First-principles data

With DFT-PBE, we obtain for YBaCuFeO5 (P4mm) (-1.5% biaxial strain in the (001) plane) a volume of 13.0 Å³/atom.
With DFT-PBE, we obtain for rhombohedral MgCd3S3Se (R3m) a hole mass (harmonic mean over directions) of 0.385 m_e.
With PET-OMat-S (machine-learned potential), we obtain for triclinic ordered Si2.25Ge0.75N4 (P1) ((100) in-plane biaxial strain of -1.5%) an energy relative to the unstrained cell of 6.856 meV/atom and a mean in-plane stress, positive in tension of -6.619 GPa.
With MACE-MPA-0 (machine-learned potential), we obtain for Sc2LuAlO6 (P-6m2) a lowest optical phonon at the zone centre (negative if imaginary) of -108.6 cm⁻¹.
With DFT-PBEsol, we obtain for rhombohedral ordered Al1.5Ga0.5S3 (R3) (+2.25% uniaxial strain parallel to [0001]) an energy relative to the unstrained cell of 3.878 meV/atom and a uniaxial stress, positive in tension of 3.388 GPa.
Calculations on trigonal ordered Sn0.25Ge0.5625Si0.1875 (P3m1) (+3% uniaxial strain parallel to [0001]) with DFT-r2SCAN yield a volume of 25.7 Å³/atom.
Calculations on tetragonal hafnium gold copper silicide (Hf2AuCuSi4) (P-4m2) ((110) in-plane biaxial strain of +1.6%) with DFT-PBEsol yield a lattice constant a of 3.726 Å, a lattice constant c of 9.178 Å, a density of 9.513 g/cm³, a mean distance to the nearest neighbour of 2.604 Å, a shortest distance from Hf to its first shell of neighbours of 2.710 Å and a longest distance from Hf to its first shell of neighbours of 3.118 Å.
Calculations on a sheet of ZrSeTe with DFT-HSE06 (remark: doubtful) yield an electron affinity of 5.13 eV.
Calculations on rhombohedral BTO with DFT-PBEsol yield a transverse speed of sound in a polycrystal of 3.131 km/s and an elastic Debye temperature of 445.8 K. In the lab, BaTiO3 (P4mm) shows a transverse speed of sound of 3.16 km/s (ceramic, poled, 90° cut to poling axis).
Calculations on cotunnite (PbCl2) (Pnma) (+0.75% biaxial strain in the (010) plane) with DFT-r2SCAN yield a lattice constant a of 7.717 Å, a lattice constant b of 4.517 Å, a lattice constant c of 9.232 Å, a density of 5.740 g/cm³, a mean distance to the nearest neighbour of 2.855 Å and a shortest distance from Cl to its first shell of neighbours of 2.834 Å. When PbCl2 (Pnma) is measured, a = 7.605 Å (compiled crystal data, on the paper's own axes). When unstrained PbCl2 (cotunnite, Pnma) is measured, the density is 5.8 g/cm³.
With DFT-PBEsol, we obtain for monoclinic GeSiN2O (P2_1) a computed band gap of 3.64 eV.
With rev-vdW-DF2, we obtain for trigonal Ge2SbGaTe5 (P3m1) a volume of 28.4 Å³/atom.
With DFT (LDA), we obtain for IrPdSi2 (Pmc21) an energy of formation of -0.72 eV/atom.
Calculations on H2CdSnO4 (Pm) with MACE-MPA-0 (machine-learned potential) yield an energy of formation of -1.45 eV/atom.
With DFT-PBE, we obtain for hexagonal cadmium selenide a shear modulus (Hill average) of 14.68 GPa, a Young's modulus (Hill average) of 39.74 GPa, an elastic constant C11 of 65.83 GPa, an elastic constant C12 of 37.70 GPa and an elastic constant C13 of 31.14 GPa. In the lab, it shows a shear modulus of 15.29 GPa (polycrystal, 295 K, from pulse-echo speeds of sound), a Young's modulus of 50 GPa, a C11 of 74.1 GPa (hexagonal, single crystal, constant electric field), a C12 of 45.2 GPa (single crystal, 298 K) and a C13 of 39.3 GPa (hexagonal, point group 6mm, single crystal).
Calculations on ReO3-type tungsten(VI) oxide with PET-OMat-S (machine-learned potential) yield a lowest optical phonon at the zone centre (negative if imaginary) of 88.69 cm⁻¹.
Calculations on tetragonal barium calcium titanium oxide (BaCaTi2O6) (P4mm) ((001) in-plane biaxial strain of -1.5%) with MS2 yield a hole mass (harmonic mean over directions) of 1.528 m_e.
Calculations on cubic LiLaHfTiO6 (F-43m) with DFT-PBE (remark: doubtful) yield a mean electron mass of 0.66 m_e.
Calculations on a sheet of WHfTe4 with DFT-PBE yield a work function of 5.04 eV.
With DFT-PBEsol, we obtain for tetragonal CsKHCl (P4mm) an elastic constant C13 of 6.82 GPa, an elastic constant C33 of 20.32 GPa, an elastic constant C44 of 3.30 GPa, a Poisson's ratio (Hill average) of 0.297, a longitudinal speed of sound in a polycrystal of 2.844 km/s and a transverse speed of sound in a polycrystal of 1.529 km/s.
With DFT-PBEsol, we obtain for RbBi2 (Fd-3m) a density of 7.718 g/cm³, a mean distance to the nearest neighbour of 3.565 Å, a lattice constant a of 9.534 Å and a mean distance from the Rb site to its 16 nearest neighbours of 3.996 Å. In experiments on it, a = 9.586 Å (cubic MgCu2-type Laves phase, time-of-flight neutron powder diffraction).
With DFT-PBE, we obtain for rhombohedral manganese iron silicide (MnFe2Si) (R-3m) (ε_biax = +1.5% in the (11-20) plane, all other strains zero) (remark: doubtful) a net moment of 0.00 μB/atom. Experimentally, unstrained MnFe2Si (L2_1, Fm-3m) has a saturation moment per atom of 0.44 μB.
With DFT (LDA), we obtain for quartz (silicon dioxide) (P3_221) ((0001) in-plane biaxial strain of +0.8%) a lattice constant a of 4.891 Å, a lattice constant c of 5.341 Å, a density of 2.706 g/cm³, a mean distance to the nearest neighbour of 1.603 Å, a shortest distance from O to its first shell of neighbours of 1.603 Å and a longest distance from O to its first shell of neighbours of 1.608 Å. Experimentally, unstrained SiO2 (alpha-quartz, P3121) has a = 4.913, c = 5.405 Å (powder XRD). Experimentally, unstrained SiO2 (β-quartz (low-temperature, trigonal), P3121) has a density of 2.65 g/cm³ (298 K).
Calculations on orthorhombic dicobalt germanide (Pnma) (ε_biax = +2% in the (010) plane, all other strains zero) with DFT-PBEsol (remark: doubtful) yield an energy relative to the unstrained cell of 11.86 meV/atom.
Calculations on BiSb3SeTe5 (R3m) with PET-MAD-S 1.6+D3(BJ) (machine-learned potential) yield a lowest optical phonon at the zone centre (negative if imaginary) of 17.91 cm⁻¹.
With DFT-PBEsol, we obtain for alpha-Ti (P63/mmc) a density of 4.767 g/cm³, a lattice constant c of 4.583 Å and a mean distance from the Ti site to its 12 nearest neighbours of 2.868 Å. Measurements on it find a density of 4.506 g/cm³ (hcp, 298 K) and a = 2.95, c = 4.71 Å (hcp).
With AM05, we obtain for tetragonal barium zirconium titanium oxide (Ba2ZrTiO6) (P4/mmm) a volume of 13.8 Å³/atom.
Calculations on tetragonal ordered Hf0.75Ti0.25O2 (I-42m) with DFT-PBE yield a hole mass (harmonic mean over directions) of 1.654 m_e.
Calculations on cubic strontium zirconium tin oxide (Sr2ZrSnO6) (Fm-3m) with mBJ yield a mean electron mass of 0.45 m_e.
Calculations on 3C-silicon carbide (ε_biax = +3% in the (001) plane, all other strains zero) with GW (G0W0 from PBEsol) yield a computed smallest direct gap of 5.420 eV. Experimentally, unstrained SiC (cubic, F-43m) has a smallest direct gap of 6.0 eV (300 K).
With GFN1-xTB (tight binding), we obtain for MoWS3Se (Pm) (remark: doubtful: it relaxed to a cell whose proportions differ from the given one's by over 8%) a volume of 17.5 Å³/atom.
Calculations on tetragonal Ti-Ag-In compound Ti2AgIn (P4mm) with PET-OMat-S (machine-learned potential) (remark: doubtful: the cell is unstable against strain in DFT) yield a bulk modulus of 96 GPa.